According to PET-OMat-S (machine-learned potential), tantalum trialuminide in Cmmm has a volume of 16.5 Å³/atom. Measurements on TaAl3 (I4/mmm) find a volume of 15.75 Å³/atom (293 K, diffraction).

At the MACE-MPA-0 (machine-learned potential) level, φ-In2Ag (+2.4% biaxial strain in the (100) plane) shows a volume of 23.7 Å³/atom. Experimentally, unstrained In2Ag (I4/mcm) has a volume of 22.17 Å³/atom (diffraction).